Computed values

crystal & symmetry & theory & volume [Å³/atom] & measured \\
\hline
AcTe$_{2}$S & Cmcm, No. 63 & r2SCAN+rVV10 & 30.3 & - \\
Ba2NdSbO6 & R-3 & DFT (r2SCAN) & 15.8 & Ba2NdSbO6 (Fm-3m): volume = 15.59 Å³/atom (diffraction) \\